First-principles data

hP12-tungsten diboride (P63/mmc), C atom occupying a B lattice site (site 1 of 3), on 1 of 32 sublattice sites | DFT (PBEsol) | density of states within about 0.4 eV of the Fermi level: 0.283 states/eV per atom
δ-hafnium(III) nitride (001) surface, thickness t = 6.8 Å | DFT (PBE) | work function: 2.29 eV; vs observed: HfN (Fm-3m): work function = 3.7 eV
LiMgPdHg (110) surface (F-43m), thickness t = 9.2 Å | DFT (PBE) | mean distance to the nearest neighbour: 2.767 Å | distance between the film's outermost nuclei: 7.441 Å | shortest distance between two atoms: 2.728 Å
InAlO3 (10-10) surface (P63/mmc), thickness t = 5.6 Å | DFT (PBEsol) | electron affinity: 4.50 eV
α-quartz silicon(IV) oxide (0001) surface (P3221), thickness t = 14.7 Å | PBE+D3 | calculated smallest direct gap: 3.693 eV; vs observed: bulk SiO2 (P42/mnm): optical gap = 8.75 eV (single crystal, 290 K, optical absorption threshold)
Sc2Ta2GaAs (F222), neutral Ga antisite on the As site, 36 atoms/cell | r²SCAN+D3(BJ) | density of states within about 0.4 eV of the Fermi level: 0.481 states/eV per atom
Na2MgCl4 (100) surface (Pbam), thickness t = 6.9 Å | HSE06@PBE | calculated band gap: 5.31 eV
TiNbN2 (P-6m2) | MACE-MPA-0 (machine-learned potential) (remark: without LO-TO splitting) | highest zone-center phonon frequency: 559 cm-1
In3P2As (11-20) surface (P3m1), thickness t = 4.2 Å | hybrid DFT (HSE06) | ionization energy: 5.64 eV
Zn2SSe (11-20) surface (R3m), thickness t = 7.9 Å | Stillinger-Weber (force field) | surface energy: 1.04 J/m2
HfZrCrN3 (110) surface (I4mm), thickness t = 6.7 Å | DFT (PBE) | net magnetic moment: 0.48 μB/atom
GaB2As3 (P3m1), C atom occupying a B lattice site (site 1 of 2), on 1 of 8 sublattice sites | DFT (r2SCAN) (remark: doubtful: the moment doesn't fit the electron count, so bands are partly filled on this k-mesh) | net spin moment of the cell: 0.555 μB | largest spin moment on one atom: 0.137 μB